Computed values

Task: estimate the rVV10 result for berthierite (FeSb2S4) (#62).
Answer: E_form -0.28 eV/atom
Experiment gives it a formation enthalpy of -256.2 kJ/mol, or -0.3793 eV/atom (298.15 K, critical compilation of equilibrium and calorimetric data).